DFT results

Formula & Space group & System & experiment & Theory & Remark & Result \\
\hline
LaYCr2O6 & R3 & -1% uniaxial strain along [0001] & - & PBE & - & volume 11 Å³/atom \\
TiTaC2 & P2/m & -1.5% uniaxial strain along [001] & - & TPSS & - & calculated band gap 0.0 eV \\
zinc blende beryllium oxide & - & +1.6% (111) biaxial strain & unstrained BeO (P63mc): density = 3.02 g/cm³ (theoretical density) & PBE & - & lattice constant a 3.864 Å; density 2.881 g/cm³; mean distance to the nearest neighbour 1.655 Å; shortest distance from O to its first shell of neighbours 1.655 Å; longest distance from O to its first shell of neighbours 1.679 Å; strain normal to the (111) plane -0.462 % \\
lithium aluminum hydride (LiAlH$_{4}$) & No. 88 & +2% strain along the [001] axis, no transverse cell relaxation & - & PBE & - & calculated smallest direct gap 4.015 eV \\
In3Ga5Se8 & - & sheet, -2% biaxial strain in its plane & - & LDA & - & mean electron effective mass 0.17 m_e \\
D03 GaFe$_{3}$ & No. 225 & non-spin-polarized & - & LDA (VWN) & - & density of states within about 0.4 eV of the Fermi level 2.038 states/eV per atom \\
ordered Zr$_{0.25}$Ti$_{0.75}$O$_{2}$ & No. 47 & - & - & r²SCAN & - & density 4.530 g/cm³; mean distance to the nearest neighbour 1.973 Å; lattice constant a 3.046 Å; lattice constant b 6.593 Å; lattice constant c 6.621 Å; mean distance from the Zr site to its 6 nearest neighbours 2.059 Å \\
strontium iron niobate (Sr$_{2}$FeNbO$_{6}$) & No. 123 & - & - & r²SCAN & - & net magnetic moment 0.5 μB/atom \\
YNi2Al3 & P6/mmm & -4.5% biaxial strain in the (11-20) plane & unstrained YNi2Al3 (HoNi2.6Ga2.4 type, P6/mmm): a = 9.02, c = 4.07 Å & PBEsol & - & lattice constant a 8.725 Å; lattice constant c 3.853 Å; density 5.420 g/cm³; mean distance to the nearest neighbour 2.469 Å; shortest distance from Ni to its first shell of neighbours 2.354 Å; longest distance from Ni to its first shell of neighbours 2.513 Å \\
TiHf$_{2}$Se$_{6}$ & - & freestanding sheet, +2% in-plane uniaxial strain perpendicular to the shortest lattice vector & - & PBEsol & - & mean distance to the nearest neighbour 2.585 Å; height between the outermost atoms 3.102 Å; shortest distance from Se to its first shell of neighbours 2.562 Å; longest distance from Se to its first shell of neighbours 2.655 Å; transverse strain in the plane -0.386 % \\
MgSnO$_{2}$ & No. 11 & - & - & PBE+D3(BJ) & - & mean electron effective mass 0.67 m_e \\
Sn$_{2}$MoS$_{3}$Se$_{3}$ & No. 8 & - & - & optB88-vdW & - & volume 25 Å³/atom \\
hexagonal BaTiO3 & P63/mmc & - & - & PBEsol & - & lowest optical phonon at the zone centre (negative if imaginary) -94.71 cm⁻¹ \\
A15 PtV$_{3}$ & No. 223 & - & - & r²SCAN & - & density of states within about 0.2 eV of the Fermi level 1.336 states/eV per atom \\
K3LaCl6 & Fm-3m & - & - & r²SCAN & - & calculated band gap 5.2 eV \\
Al$_{4}$FeO$_{7}$ & No. 63 & - & - & PBE+U & - & net magnetic moment 0.3 μB/atom \\
RbO$_{4}$I & No. 216 & P = 1.5 GPa & RbO4I (I41/a) at ambient pressure: volume = 19.04 Å³/atom (diffraction) & AM05 & - & volume 23 Å³/atom \\
WC & P63mc & - & WC (hexagonal, P-6m2): density = 15.6 g/cm³ & PBEsol & - & density 13.03 g/cm³; mean distance to the nearest neighbour 1.994 Å; lattice constant a 3.116 Å; lattice constant c 11.88 Å; mean distance from the W site to its 4 nearest neighbours 2.033 Å \\
Zn$_{4}$PTe$_{2}$Br & No. 25 & - & - & PBE & - & mean electron effective mass 0.12 m_e \\
ordered Zr$_{0.5}$Ti$_{4.5}$Ge$_{3}$ & No. 38 & +1.6% (010) biaxial strain & - & PBEsol & - & volume 16 Å³/atom \\
ordered Ge$_{0.25}$Si$_{0.75}$O$_{2}$ & No. 12 & -3% (100) biaxial strain & - & PBE & - & mean electron effective mass 0.46 m_e \\
Al$_{2}$NiNb & No. 139 & - & - & PBE & - & formation energy -0.2 eV/atom \\
Ag5AsBr2 & R-3m & at 1.5 GPa & - & vdW-DF-cx & - & density of states within about 0.2 eV of the Fermi level 0.224 states/eV per atom \\
Al$_{3}$PAsSb & No. 156 & - & - & PBE & - & volume 25 Å³/atom \\
In4Te2SeS & P3m1 & - & - & PBE+D3(BJ) & - & volume 31 Å³/atom \\
ordered Hf$_{0.5}$Zr$_{0.5}$O$_{2}$ & No. 166 & - & - & TPSS & - & hole mass (harmonic mean over directions) 0.707 m_e \\
GeSi$_{5}$ & No. 156 & +2.25% (0001) biaxial strain & - & GFN1-xTB (tight binding) & - & lowest optical phonon at the zone centre (negative if imaginary) 73.70 cm⁻¹ \\
NaYF2I2 & R3m & - & - & PBE0 & - & calculated smallest direct gap 2.255 eV \\
wurtzite boron phosphide & - & +1% (0001) biaxial strain & unstrained BP (zinc blende, F-43m): highest zone-centre phonon = 794 cm⁻¹ (300 K, Raman scattering) & PET-OMat-S (machine-learned potential) & without LO-TO splitting & highest zone-center phonon frequency 782 cm-1 \\
ordered CdS$_{0.25}$Se$_{0.25}$Te$_{0.5}$ & No. 25 & - & - & r2SCAN+rVV10 & doubtful & density of states within about 0.2 eV of the Fermi level 0.116 states/eV per atom \\
zinc-blende InSb & F-43m & - & volume = 33.98 Å³/atom (diffraction) & PBEsol & - & volume 35 Å³/atom \\
anatase hafnium oxide & - & - & HfO2 (tetragonal, P42/nmc): density = 10.1 g/cm³ & PBEsol & - & density 8.467 g/cm³; mean distance to the nearest neighbour 2.048 Å; lattice constant a 3.973 Å; mean distance from the Hf site to its 6 nearest neighbours 2.071 Å \\